DFT results

rVV10 predicts that Zn-site Ag in ZnSbI [#15] (site fraction 1/10) has a substitution energy E_sub of 0.67 eV. HSE06 hybrid DFT gives SiO2 [Cc] a lattice parameter a of 5.091 angstrom, a b of 8.732 angstrom and a cell length c of 8.363 angstrom. When SiO2 (Cc) is measured, a = 18.54, b = 4.99, c = 23.83 Å (X-ray diffraction, on the paper's own axes).